Simulation summary

At the DFT (PBEsol) level, hafnium vanadium nitride (Hf2VN3) in #10 (+2.4% biaxial strain in the (001) plane) shows a calculated E_g of 0.00 eV.
At the HSE06@PBE level, a two-dimensional structure of Hg3AsSe4I (remark: doubtful) shows a valence band maximum below the vacuum level of 6.22 eV.
According to LAK, willemite-II Si3N4 has a calculated E_g^dir of 5.365 eV. As measured, Si3N4 (cubic spinel, Fd-3m) has a band gap of 4.8 eV (powder, soft X-ray absorption and emission spectroscopy).
At the Stillinger-Weber (force field) level, ordered Hg0.2Zn0.8S in #119 (remark: without LO-TO splitting) shows a highest phonon wavenumber at q = 0 (without LO–TO splitting) of 462 cm⁻¹.
At the MACE-MPA-0 (machine-learned potential) level, ferrite (Fe) shows an atomic volume of 11.9 Å³/atom. As measured, it has a volume of 11.70 Å³/atom (8 K, diffraction).
At the DFT (PBE) level, titanium tantalum aluminum carbide (Ti3Ta3Al2C4) in #156 shows a lattice parameter a of 3.097 Å, a lattice parameter c of 18.78 Å, a ρ_calc of 8.390 g/cm³, an average nearest-neighbor distance of 2.268 Å, a distance from carbon to the closest atom in its first coordination shell of 2.086 Å and a maximum first-shell C–neighbour separation r_max of 2.217 Å.
At the spline MEAM (force field) level, Ti in #225 shows a structural energy difference ΔE relative to the hcp phase of 38.72 meV/atom.
At the LAK level, niobium chromium carbide (NbCrC) in #129 shows a density of states within about 0.2 eV of the Fermi energy of 0.520 states/eV per atom.